Q: What does r²SCANh give for spiroffite (Mn₂Te₃O₈)?
A: The site magnetic moment (max.) is 4.16 μB, the μ_0M_s is 0.00 T and the energy of the lowest non-ferromagnetic order relative to the ferromagnetic state is -14 meV per magnetic atom.

Q: What does DFT (r2SCAN) give for PuNiGa intermetallic (P-62m)?
A: The site magnetic moment (max.) is 4.67 μB, the μ_0M_s is 0.00 T, the abs((N_↑ − N_↓)/(N_↑ + N_↓)) at EF is 0.00 % and the energy of the lowest non-ferromagnetic order relative to the ferromagnetic state is -69 meV per magnetic atom.

Q: What does DFT (r2SCAN) give for MnFe₄In intermetallic (P-1)?
A: The site magnetic moment (max.) is 3.60 μB, the μ_0M_s is 2.04 T, the abs((N_↑ − N_↓)/(N_↑ + N_↓)) at EF is 32 % and the energy of the lowest non-ferromagnetic order relative to the ferromagnetic state is 75 meV per magnetic atom.

Q: What does r²SCAN+U+rVV10 give for the copper manganese vanadium oxide Cu₈MnV₇O₃₂ (Cm) (remark: the magnetic order is undecided)?
A: The site magnetic moment (max.) is 2.37 μB, the μ_0M_s is 0.05 T and the energy of the lowest non-ferromagnetic order relative to the ferromagnetic state is 0.0 meV per magnetic atom.

Q: What does DFT (r2SCAN) give for Ag₁₆Cu₈PdO₃₂P₇ (P1) (remark: the magnetic order is undecided)?
A: The site magnetic moment (max.) is 0.43 μB, the μ_0M_s is 0.01 T and the energy of the lowest non-ferromagnetic order relative to the ferromagnetic state is -21 meV per magnetic atom.

Task: estimate the r²SCAN+rVV10 result for cerium carbodiimide (Ce₂(CN₂)₃) (C2/m) (remark: the magnetic order is undecided).
Answer: site magnetic moment (max.) 0.94 μB and μ_0M_s 0.00 T

Q: What does DFT (r2SCAN) give for LiPd₇ intermetallic (Fm-3m) (remark: the magnetic order is undecided)?
A: The site magnetic moment (max.) is 0.25 μB, the μ_0M_s is 0.16 T, the abs((N_↑ − N_↓)/(N_↑ + N_↓)) at EF is 21 % and the energy of the lowest non-ferromagnetic order relative to the ferromagnetic state is 2 meV per magnetic atom.

Q: What does r²SCAN+U give for the bismuth copper oxide BiCu₂O₄ (I4₁/a)?
A: The site magnetic moment (max.) is 0.63 μB and the μ_0M_s is 0.00 T.

Q: What does r²SCAN+rVV10 give for CsMn(SCN)3 (P21/c)?
A: The site magnetic moment (max.) is 4.07 μB, the μ_0M_s is 0.00 T and the energy of the lowest non-ferromagnetic order relative to the ferromagnetic state is -23 meV per magnetic atom.

Q: What does r²SCAN+U+rVV10 give for the bismuth nickel scandium oxide Bi₃Ni₄ScO₁₂ (P1)?
A: The site magnetic moment (max.) is 1.65 μB, the μ_0M_s is 0.00 T and the energy of the lowest non-ferromagnetic order relative to the ferromagnetic state is -59 meV per magnetic atom.

Q: What does DFT (r2SCAN) give for MnFe3Ga2 (Cmmm)?
A: The site magnetic moment (max.) is 3.20 μB, the μ_0M_s is 1.63 T, the abs((N_↑ − N_↓)/(N_↑ + N_↓)) at EF is 22 % and the energy of the lowest non-ferromagnetic order relative to the ferromagnetic state is 31 meV per magnetic atom.

Task: estimate the DFT (r2SCAN) result for the yttrium indium nitride Y₃InN (Cmcm) (remark: the magnetic order is undecided).
Answer: site magnetic moment (max.) 0.07 μB, μ_0M_s 0.00 T and abs((N_↑ − N_↓)/(N_↑ + N_↓)) at EF 0.00 %

Task: estimate the DFT (r2SCAN) result for the lithium europium oxide LiEu₃O₄ (Pnma).
Answer: site magnetic moment (max.) 6.54 μB, μ_0M_s 2.05 T, abs((N_↑ − N_↓)/(N_↑ + N_↓)) at EF 100 % and energy of the lowest non-ferromagnetic order relative to the ferromagnetic state 10 meV per magnetic atom

Task: estimate the DFT (r2SCAN) result for Y3Ge2 (P4/mbm) (remark: the magnetic order is undecided).
Answer: site magnetic moment (max.) 0.11 μB, μ_0M_s 0.06 T and abs((N_↑ − N_↓)/(N_↑ + N_↓)) at EF 2 %

Task: estimate the DFT (r2SCAN) result for the sodium niobium oxide NaNb₈O₁₄ (Pbam) (remark: the magnetic order is undecided).
Answer: site magnetic moment (max.) 0.07 μB, μ_0M_s 0.04 T, abs((N_↑ − N_↓)/(N_↑ + N_↓)) at EF 75 % and energy of the lowest non-ferromagnetic order relative to the ferromagnetic state 3 meV per magnetic atom

Q: What does r²SCAN+rVV10 give for Fe₃Co intermetallic (P4/mmm)?
A: The site magnetic moment (max.) is 2.86 μB, the μ_0M_s is 2.50 T, the abs((N_↑ − N_↓)/(N_↑ + N_↓)) at EF is 17 % and the energy of the lowest non-ferromagnetic order relative to the ferromagnetic state is 222 meV per magnetic atom.
In the lab, Fe3Co (phase not stated) shows a saturation magnetisation of 2.504 T (298 K).

Task: estimate the DFT (r2SCAN) result for the copper beryllium sulfide CuBe₁₅S₁₆ (I-42m) (remark: the magnetic order is undecided).
Answer: site magnetic moment (max.) 0.40 μB, μ_0M_s 0.02 T and energy of the lowest non-ferromagnetic order relative to the ferromagnetic state -6 meV per magnetic atom

Q: What does DFT (r2SCAN) give for CoHg₈Ag₁₆Si₇O₃₂ (P1)?
A: The site magnetic moment (max.) is 2.84 μB, the μ_0M_s is 0.00 T and the energy of the lowest non-ferromagnetic order relative to the ferromagnetic state is -1 meV per magnetic atom.

Task: estimate the r²SCAN+rVV10 result for the indium vanadium oxide In₂V₂O₇ (C2/m).
Answer: site magnetic moment (max.) 0.76 μB, μ_0M_s 0.00 T and energy of the lowest non-ferromagnetic order relative to the ferromagnetic state -1 meV per magnetic atom

Q: What does DFT (r2SCAN) give for Mn13Fe3 (P4/mmm)?
A: The site magnetic moment (max.) is 3.84 μB, the μ_0M_s is 1.14 T and the abs((N_↑ − N_↓)/(N_↑ + N_↓)) at EF is 78 %.

Q: What does DFT (r2SCAN) give for the zinc cobalt iron oxide ZnCoFe₄O₈ (R3m) (remark: the magnetic order is undecided)?
A: The site magnetic moment (max.) is 3.86 μB and the μ_0M_s is 1.03 T.
Measurements on Co0.5Zn0.5Fe2O4 (alloy, Fd-3m) find a saturation moment per atom of 0.8286 μB (nanostructure, 4 K, VSM to 10 T).

Q: What does r²SCAN+U give for the bismuth manganese scandium oxide Bi₂MnScO₆ (C2/c) (remark: the magnetic order is undecided)?
A: The site magnetic moment (max.) is 3.34 μB, the μ_0M_s is 0.00 T and the energy of the lowest non-ferromagnetic order relative to the ferromagnetic state is 0.0 meV per magnetic atom.

Task: estimate the r²SCANh result for the copper magnesium sulfide CuMg₁₅S₁₆ (I4/mmm).
Answer: site magnetic moment (max.) 0.49 μB, μ_0M_s 0.00 T and energy of the lowest non-ferromagnetic order relative to the ferromagnetic state -1 meV per magnetic atom

Task: estimate the DFT (r2SCAN) result for RbCeTe2 (R-3m).
Answer: site magnetic moment (max.) 1.05 μB and μ_0M_s 0.00 T